* ordered BeSn₀.₅Si₀.₅As₂ (I4̄, tetragonal), +0.8% biaxial strain in the (110) plane: r²SCAN+rVV10 average volume per atom 21 Å3/atom
* In₂Sc₃P₂N₃ (C2/m, monoclinic): r²SCAN+D3(BJ) average volume per atom 15 Å3/atom
* chalcopyrite CuAlSe2 (I-42d): PBEsol average volume per atom 21 Å3/atom [experiment: volume = 21.54 Å³/atom (diffraction)]
* NbRu₂Ni (P4/mmm, tetragonal): PBEsol average volume per atom 13 Å3/atom
* BaSrCrTaO₆ (F4̄3m, cubic), at 8 GPa: HSE06 (remark: not the ground state) average volume per atom 12 Å3/atom
* LiNbIrIn (F4̄3m, cubic): LDA average volume per atom 15 Å3/atom
* Pb₃Sn₂S₃Se₂ (R3m, rhombohedral), at 2 GPa: N12 average volume per atom 25 Å3/atom
* Sn₄O (Pm3̄m, cubic): r2SCAN average volume per atom 23 Å3/atom